Sr₂SnSiGe [No. 6] by DFT-HSE06 -> mean atomic volume 27.8 Å³ per atom
ordered GaP₀.₄As₀.₄Sb₀.₂ [No. 119] by DFT-r2SCAN -> mean atomic volume 22.8 Å³ per atom
SrYSi [No. 129] by DFT-PBEsol -> mean atomic volume 29.4 Å³ per atom
YZrSb₂ [No. 12] by DFT-PBEsol -> mean atomic volume 26.1 Å³ per atom
RuCo₂Ni₂ [No. 166], +1.6% equibiaxial strain in (0001) by HISS (remark: doubtful) -> mean atomic volume 13.1 Å³ per atom
rutile stannic oxide by GAM -> mean atomic volume 12.7 Å³ per atom [measured: volume 11.92 Å³/atom (diffraction)]
NbRuIrCo [No. 47], -1.6% equibiaxial strain in (001) by rMS-RPBEl -> mean atomic volume 13.4 Å³ per atom
CuPd₂ [No. 139] by DFT (LDA) -> mean atomic volume 13.1 Å³ per atom
CuIr₃ [No. 65] by HSEsol+SOC -> mean atomic volume 13.4 Å³ per atom
BaCd2N2 [P-3m1] by r²SCAN+rVV10 -> mean atomic volume 17.6 Å³ per atom
AuCu [No. 141] by DFT-r2SCAN -> mean atomic volume 14.6 Å³ per atom [measured: AuCu (P4/mmm): volume 14.39 Å³/atom (diffraction)]
Ta₄W [No. 166], -4.5% strain applied along the [11-20] axis by SOGGA -> mean atomic volume 16.9 Å³ per atom
MgScAg₄ [No. 216] by DFT-HSE06 -> mean atomic volume 19.6 Å³ per atom
TaIrPdNi [No. 119] by optB86b-vdW -> mean atomic volume 14.3 Å³ per atom
ScRhGa [No. 187] by HSEsol+SOC -> mean atomic volume 16.2 Å³ per atom
CsLuS₂ [No. 194] by MACE-MPA-0 (machine-learned potential) -> mean atomic volume 28.1 Å³ per atom
Mg₃Y₆Cu₂Ni [No. 65] by DFT-HSE06 -> mean atomic volume 24.4 Å³ per atom
SrS2 [I4/mcm], at 4.5 GPa by DFT (LDA) -> mean atomic volume 20.9 Å³ per atom
BaIn₂Ga₂ [No. 139], at 2 GPa by DFT-HSE06 -> mean atomic volume 25.1 Å³ per atom
ordered PtSe₁.₂Te₀.₈ [No. 156], at 2 GPa by HSE06+D3(BJ) -> mean atomic volume 20.1 Å³ per atom
Co3Pt [Pm-3m] by DFT-HSE06 (remark: doubtful: the cell isn't fully relaxed) -> mean atomic volume 12.7 Å³ per atom
VWPt₆ [No. 187] by DFT-HSE06 -> mean atomic volume 14.8 Å³ per atom
Mn3Ge [P63/mmc] by r²SCAN-L -> mean atomic volume 12.0 Å³ per atom
Cd₆S₃Se₂Te [No. 160] by PET-OMat-S (machine-learned potential) -> mean atomic volume 29.0 Å³ per atom
lanthanum vanadate [No. 125], at 1.5 GPa by SCAN+rVV10 -> mean atomic volume 13.1 Å³ per atom [measured: LaVO4 (P21/c) at ambient pressure: volume 13.90 Å³/atom (293 K, diffraction)]
Mg2Cd3Se3S2 [Cm] by DFT-r2SCAN -> mean atomic volume 26.3 Å³ per atom
aluminium niobate [No. 119], +2% equibiaxial strain in (001) by DFT-r2SCAN -> mean atomic volume 11.6 Å³ per atom
Ta₄AuC₂P [No. 187] by OFR2 -> mean atomic volume 14.0 Å³ per atom
Pb3Mg3Se5Te [P3m1] by DFT-PBEsol -> mean atomic volume 32.9 Å³ per atom
NbZr₂Zn₃ [No. 123] by DFT-PBEsol -> mean atomic volume 17.1 Å³ per atom
RbK₂TeF [No. 123] by DFT-r2SCAN -> mean atomic volume 30.7 Å³ per atom
TaW₅Mo₂ [No. 139] by DFT-r2SCAN -> mean atomic volume 16.0 Å³ per atom